Calculated properties

formula  space group  case  theory  volume [Å³/atom]  experiment
NiAs-type IrSn  P63/mmc  +0.75% biaxial strain in the (11-20) plane  DFT (LDA)  19.1  unstrained IrSn (P63/mmc): volume = 19.05 Å³/atom (diffraction)
SnPt3S8 (tin platinum sulfide)  C2/m  -  r2SCAN+rVV10  19.9  -